## 2H-SnS2 (P-3m1), +1.2% shear strain between [0001] and [11-20]
r2SCAN+D3(BJ) results
calculated minimum direct band gap: 2.243 eV
lab value: unstrained SnS2 (P-3m1): smallest direct gap 2.88 eV (optical measurement)

## BCaMg₂N₃ (P6₃/mmc), -1.5% biaxial strain in the (0001) plane, other dimensions held
HSE06 hybrid DFT results
calculated minimum direct band gap: 2.047 eV
strain energy per atom: 4.169 meV atom⁻¹
mean in-plane normal stress in the tension-positive convention: -3.227 GPa

## NbCoSi (niobium cobalt silicide) (F4̄3m), +1.5% uniaxial strain along [111]
r2SCAN meta-GGA results
calculated minimum direct band gap: 1.387 eV

## magnesium telluride (R3̄m), -3% uniaxial strain along [11-20], other dimensions held
HSE06+D3(BJ) results
calculated minimum direct band gap: 3.116 eV
lab value: unstrained MgTe (F-43m): band gap 3.5 eV (quoted in the Experimental column of Table 1)